Simulation summary

Compound, Space group, System, Method, Result, measured
ordered Sn0.25Si0.75, No. 156, +2.4% strain applied along the [1-100] axis, GFN1-xTB (tight binding), softest optical mode frequency at q = 0 (negative if unstable) 54.85 cm-1, -
ordered Si0.5Ge0.5, No. 156, P = 2 GPa, Tersoff (force field), softest optical mode frequency at q = 0 (negative if unstable) 86.15 cm-1, -
rhombohedral WS2, -, sheared by +1.2% between the [1-100] and [0001] axes, DFT (LDA), softest optical mode frequency at q = 0 (negative if unstable) 300.8 cm-1, -
InS, -, two-dimensional crystal, DFT (LDA), softest optical mode frequency at q = 0 (negative if unstable) 43.69 cm-1, -
AsB3, No. 8, -, rVV10, softest optical mode frequency at q = 0 (negative if unstable) 188.2 cm-1, -
ordered Ga0.5Al0.5N, No. 156, -, PET-MAD-S 1.6 (machine-learned potential), softest optical mode frequency at q = 0 (negative if unstable) 120.5 cm-1, -
TaW4Mo3, No. 65, -, PET-OMat-S (machine-learned potential), softest optical mode frequency at q = 0 (negative if unstable) 47.36 cm-1, -
rhombohedral LaAlO3, -, -, DFT (LDA), "softest optical mode frequency at q = 0 (negative if unstable) 27.15 cm-1; ⟨ε∞⟩ 4.741; n_avg (long-wavelength limit, mean over directions) 2.177; birefringence (ne − no) -0.015", "electronic permittivity = 4.51 (perovskite, single crystal, FTIR reflectivity with factorized TO-LO fit), refractive index = 2 (single crystal, at 611 nm)"